Computed values

[DFT-PBEsol] tetragonal Ga2Nb2Ti (space group P4/mbm): density of electronic states g(E) within roughly 0.2 eV on either side of the Fermi level = 0.786 states/eV per atom, VRH shear modulus G = 104.9 GPa, Young's modulus (Voigt–Reuss–Hill average) = 259.8 GPa, second-order elastic constant C11 = 287.2 GPa, second-order elastic constant C12 = 90.48 GPa, second-order elastic constant C13 = 118.2 GPa
[hybrid DFT (HSE06)] monoclinic ordered Hg0.4Zn0.6Te (space group Cm): a = 14.78 Å, cell parameter along the b axis = 4.457 Å, lattice parameter c = 10.93 Å, ρ = 6.541 g/cm^3, mean NN distance = 2.695 Å, β angle of the conventional unit cell = 119.4 °
[optB86b-vdW] monoclinic Hf10Sb4SnV (space group C2), Bi at the Sb position (Bi_Sb), 1 out of 8 (remark: doubtful: it includes the strain energy of another functional's geometry): substitution energy = 0.94 eV
[DFT (r2SCAN)] orthorhombic AgCu2PS4 (space group Pmn21): a = 7.634 Å, cell parameter along the b axis = 6.267 Å, lattice parameter c = 6.176 Å; vs measured: a = 7.632, b = 6.292, c = 6.176 Å (single crystal, 293 K, single-crystal X-ray diffraction, on the paper's own axes)
[DFT-PBEsol] trigonal O6SnSrTe (space group P312): wavenumber of the lowest-lying optical phonon at the Brillouin zone centre (negative if imaginary) = 124.3 cm⁻¹
[DFT (r2SCAN)] (11-20) rhombohedral ordered Mg0.2Hg0.6Zn0.2Te surface (space group R3m), 4.5 Å thick: ionization energy = 5.45 eV
[hybrid DFT (HSE06)] orthorhombic ordered PbS0.5Se0.5 (space group Fmmm) (remark: doubtful): directionally averaged hole effective mass (harmonic mean) = 0.142 m₀
[DFT (r2SCAN)] (110) tetragonal Al5Ni2RuTi2 surface (space group P4/mmm), 6.2 Å thick: mean NN distance = 2.539 Å, z_max − z_min of the slab's atomic positions = 4.291 Å, shortest interatomic distance = 2.362 Å
[r2SCAN+SOC] Nb5W3 (space group P4/mmm): density of electronic states g(E) within roughly 0.4 eV on either side of the Fermi level = 0.888 states/eV per atom
[hybrid DFT (HSE06)] (100) tetragonal Ag2KSbSe4 surface (space group I-42m), 7.0 Å thick: electron affinity χ = 3.70 eV
[DFT (r2SCAN)] ordered Hf0.5Zr0.5S1.25Te0.75, P at the S position (P_S) (site 3 of 5) in a sheet, 1 out of 15: density of electronic states g(E) within roughly 0.4 eV on either side of the Fermi level = 0.105 states/eV per atom
[MS-PBEl] V2CrMn (space group Fm-3m): density of electronic states g(E) within roughly 0.4 eV on either side of the Fermi level = 0.651 states/eV per atom
[DFT (LDA)] tetragonal Fe3TaV2 (space group P4/mmm), neutral missing Ta atom (Va_Ta), 24 atoms/cell: spin polarization around the Fermi energy = 5.91 %, total spin magnetic moment of the cell = 1.793 μ_B, maximum spin magnetic moment on a single atom = 0.248 μ_B
[vdW-DF2] monoclinic Ba2O3Zn (space group C2/c), Cs at the Ba position (Cs_Ba) (site 1 of 2), 1 out of 8 (remark: doubtful: it includes the strain energy of another functional's geometry): substitution energy = 3.88 eV
[DFT-PBEsol] cubic NiRh3 (space group Pm-3m): second-order elastic constant C44 = 178.2 GPa, maximum spin magnetic moment on a single atom = 0.803 μ_B, Poisson's ratio (Hill) = 0.276, polycrystalline longitudinal sound velocity = 6.233 km/s, shear sound speed (polycrystalline) = 3.469 km/s, Debye temperature from elastic wave velocities = 490.5 K
[DFT (r2SCAN)] Cu (space group Fm-3m), Ge substituting for Cu, 1 in 27: a = 3.590 Å, ⟨d⟩ from the doped site to its 12 NNs = 2.558 Å, relative variation of the volume per atom = 1.094 %
[PET-OMat-S (machine-learned potential)] orthorhombic CrOs5V6 (space group Immm): incompressibility = 270 GPa
[DFT (r2SCAN)] (100) tetragonal F4Fr2Mg surface (space group I4/mmm), 4.2 Å thick: surface energy γ = 0.32 J m-2
[DFT (r2SCAN)] La4As2TeS (space group Imma): a = 8.735 Å, cell parameter along the b axis = 8.820 Å, lattice parameter c = 12.41 Å
[r2SCAN+rVV10] triclinic BiSbSc2Te6 (space group P1), Cd at the Sc position (Cd_Sc) (site 2 of 2), 1 out of 6 (remark: doubtful: it includes the strain energy of another functional's geometry): substitution energy = 3.27 eV
[PBEsol+DMFT] hexagonal CoCuIn2 (space group P6/mmm): maximum long-time d-shell magnetic moment in the paramagnetic phase = 0.826 μ_B, largest equal-time local magnetic moment of any d shell = 1.560 μ_B
[HSE06+D3] monoclinic I6SnSr2 (space group C2/m), sheet, N = 2 layers: conduction-band effective mass = 0.49 m₀
[rev-vdW-DF2] orthorhombic C3Ge2Si4Sn (space group Imm2), sheet, 1 layer thick: cleaving energy = 0.29 J m-2
[DFT-PBEsol] tetragonal AlPdRhZr (space group I-4m2): density of electronic states g(E) within roughly 0.2 eV on either side of the Fermi level = 0.386 states/eV per atom, average band velocity magnitude at EF = 2.604 10⁵ m/s